First-principles data

SrPbF4 (P4/nmm) | r2SCAN+D3(BJ) | me*: 0.63 m_e
orthorhombic ordered Ga0.25In0.75As (#25) | SevenNet-0 (machine-learned potential) | atomic volume: 28.1 A^3/atom
orthorhombic Pb3ZrTi2O9 (#65) | LAK (remark: doubtful) | me*: 0.79 m_e
monoclinic Co2PdFe (#11), biaxially strained by -1.5% in the (001) plane | PBEsol | DOS near EF (about ±0.2 eV): 1.062 states/eV per atom | spin polarisation near the Fermi level: -70.12 % | largest on-site spin moment: 2.571 μ_B | strain energy Es: 2.451 meV/atom | average in-plane stress (tensile positive): -2.527 GPa
molybdenum trioxide, freestanding sheet, strained +0.75% along both in-plane axes | PET-OMAD-S (machine-learned potential) | strain energy Es: 0.969 meV/atom | mean in-plane 2D stress (positive = tensile): 1.127 N/m
orthorhombic SnCSi2O8 (#44) | HSE06@PBE | calculated min. direct gap: 4.389 eV
cubic Ba2ZrTiO6 (#225), initialized in the R3m phase | AM05 | atomic volume: 13.6 A^3/atom
tetragonal Y5Ni2Bi (#140), biaxially strained by -2.4% in the (001) plane | PET-OMAD-S (machine-learned potential) | strain energy Es: 3.364 meV/atom | average in-plane stress (tensile positive): -1.073 GPa
orthorhombic Y3TaO7 (#20), under uniaxial strain of +2% in the [010] direction | r2SCAN | me*: 1.16 m_e
TiVS4, freestanding sheet | PBE | avg. NN distance rNN: 2.383 Å | out-of-plane distance between the outermost atoms: 2.907 Å | a: 3.308 Å | b: 5.735 Å | average nearest-neighbor distance at the 6-coordinate Ti site: 2.414 Å
trigonal Ga2AlP2As (#156) | GFN1-xTB (tight binding) | atomic volume: 22.4 A^3/atom
orthorhombic boron nitride (#42), under uniaxial strain of -1% in the [010] direction | r2SCAN+rVV10 | calculated min. direct gap: 5.179 eV [expt.: BN (hexagonal (layered), P63/mmc): smallest direct gap = 6.42 eV (film, 300 K, photocurrent excitation spectroscopy)]